{"compound": "monoclinic CuNiLa₂", "space_group": "P2₁/m", "method": "r2SCAN", "atomic volume [Å^3/atom]": 24.0}
{"compound": "tetragonal Al₂Pd₅Y", "space_group": "I4/mmm", "system": "external pressure of 5 GPa", "method": "LAK", "electronic density of states near the Fermi level (within about 0.2 eV) [states/eV per atom]": 0.252}
{"compound": "tetragonal Ag₈Ni", "space_group": "I4/mmm", "method": "EAM (force field)", "wavenumber of the lowest-lying optical phonon at the Brillouin zone centre (negative if imaginary) [1/cm]": 85.37}
{"compound": "2H-WSSe", "space_group": "P6₃mc", "method": "r2SCAN+rVV10", "calculated band gap Eg [eV]": 0.00, "experimental value": "WSSe (P3m1): optical gap 1.89 eV (film, 1 layer, 4 K, reflectance contrast and photoluminescence)"}
{"compound": "trigonal CaSrNI", "space_group": "P3̄m1", "method": "DD-PBE0", "calculated band gap Eg [eV]": 3.25}
{"compound": "Zn2MnWO6", "space_group": "P21/c", "method": "AK13", "net magnetization [μ_B/atom]": 0.50}
{"compound": "orthorhombic In₂B₂N₃As", "space_group": "Imm2", "method": "HSE06", "calculated band gap Eg [eV]": 0.70}
{"compound": "trigonal ordered Cs₀.₅K₂.₅P", "space_group": "P3m1", "method": "r2SCAN", "heat of formation [eV per atom]": -0.33}